Calculated properties

formula	symmetry	case	method	volume [Å³/atom]	experimental value
hexagonal GeSb₂Te₄	-	-	GGA-PBE	30.4	-
wurtzite InAs	P63mc	+2% biaxial strain in the (0001) plane	SevenNet-0 (machine-learned potential)	30.3	unstrained InAs (F-43m): volume = 27.79 Å³/atom (diffraction)
CaZn₅O₆	R3	-	GGA-PBEsol	12.5	-
Sb₄Se₃Te₃	Pm	uniaxial strain ε = -1% along [100]	PBE+D3(BJ)	29.2	-
NaSnFBr₂	P4/mmm	-	GGA-PBE	32.0	-
SnGeSi	P3̄m1	-	GFN1-xTB (tight binding)	26.0	-
spinel Zr₃N₄	-	-	WC	13.3	Zr3N4 (I-43d): volume = 10.94 Å³/atom (diffraction)
Cu₂Ta₂P₃Cl₃	Amm2	-	MACE-MPA-0 (machine-learned potential)	18.3	-